DFT results

V₂WMoS₈ (No. 187) by rev-vdW-DF2 -> net magnetization 0.1 Bohr magnetons per atom
MnPtNi₆ (No. 25) by r2SCAN -> net magnetization 1.1 Bohr magnetons per atom
H₄MnO₂BrCl (No. 8) by HSE06 -> net magnetization 0.6 Bohr magnetons per atom
ZnMn₂Se₄ (No. 227), biaxially strained by -1.5% in the (001) plane, cell otherwise fixed by PBEsol -> net magnetization 1.0 Bohr magnetons per atom
CoCu (No. 129) by PBEsol -> net magnetization 0.7 Bohr magnetons per atom
GaNi2Cu (Fm-3m), on the lattice of TiNi2Cu by PBE -> net magnetization 0.0 Bohr magnetons per atom
TiHf₂VO₈ (No. 3), at the lattice parameters of TiHf₂NbO₈ by SCAN -> net magnetization 0.1 Bohr magnetons per atom
Co₃Pd₄Ni₃ (No. 8), -2.4% uniaxial deformation along [100] by r2SCAN -> net magnetization 1.0 Bohr magnetons per atom
CuInSn₂O₆ (No. 25), -2.4% uniaxial deformation along [001] by HSE03 -> net magnetization 0.0 Bohr magnetons per atom
MnFe7 (Cmmm), +1% biaxial strain in the (010) plane by LDA (VWN) -> net magnetization 1.9 Bohr magnetons per atom
Cs₄Fe₃HgF₁₂ (No. 166) by PBE+U -> net magnetization 0.6 Bohr magnetons per atom
WFe₂Al (No. 225) by PBEsol (remark: not the ground state) -> net magnetization 0.2 Bohr magnetons per atom
ScVZn₂ (No. 123), magnetic ordering: ferromagnetic by SCAN -> net magnetization 0.5 Bohr magnetons per atom
Ti₃VO₈ (No. 71) by PBE -> net magnetization 0.1 Bohr magnetons per atom
Mn₂SeTe (No. 156) by LAK (remark: not the ground state) -> net magnetization 2.5 Bohr magnetons per atom
PtFe (Pm-3m), on the lattice of MnFe by PBEsol -> net magnetization 1.1 Bohr magnetons per atom [experimental value: unstrained PtFe (P4/mmm): net moment 1.7 μB/atom]
SrMgMnF₆ (No. 163) by PBE+U -> net magnetization 0.6 Bohr magnetons per atom
MnCd3 (P4/mmm) by BLYP -> net magnetization 0.0 Bohr magnetons per atom
CoAg (P-6m2), -2% uniaxial strain along [11-20] by PW91 -> net magnetization 0.9 Bohr magnetons per atom
MnFePdNi₅ (No. 123) by PBEsol -> net magnetization 1.2 Bohr magnetons per atom
TaMoCo6 (P4/mmm) by PBE -> net magnetization 0.1 Bohr magnetons per atom
LiFeMo₂O₈ (No. 2) by PBE+U -> net magnetization 0.0 Bohr magnetons per atom
iron monoboride (No. 63) by PBE -> net magnetization 0.7 Bohr magnetons per atom [experimental value: FeB (Pnma): saturation moment per atom 0.56 μB (extrapolated to 0 K)]
VSnS₄ (No. 156), -0.75% (0001) biaxial strain by LDA -> net magnetization 0.2 Bohr magnetons per atom
K₂LiCrF₆ (No. 225) by PBE+U -> net magnetization 0.3 Bohr magnetons per atom
ScTaFe₄ (No. 186) by PBE -> net magnetization 1.0 Bohr magnetons per atom
InVP₂Cl₂ (No. 6), +0.5% (100) biaxial strain by LDA -> net magnetization 0.3 Bohr magnetons per atom
Co₃PdB₂ (No. 42), magnetic ordering: ferromagnetic by PBE -> net magnetization 0.5 Bohr magnetons per atom
H₁₂CuSiN₂O₆ (No. 2) by rev-vdW-DF2 -> net magnetization 0.0 Bohr magnetons per atom
KFeSn₃O₈ (No. 8) by r2SCAN -> net magnetization 0.0 Bohr magnetons per atom
TiCo (No. 221) by WC (remark: doubtful) -> net magnetization 0.3 Bohr magnetons per atom
VNbO₄ (No. 14) by PBE -> net magnetization 0.3 Bohr magnetons per atom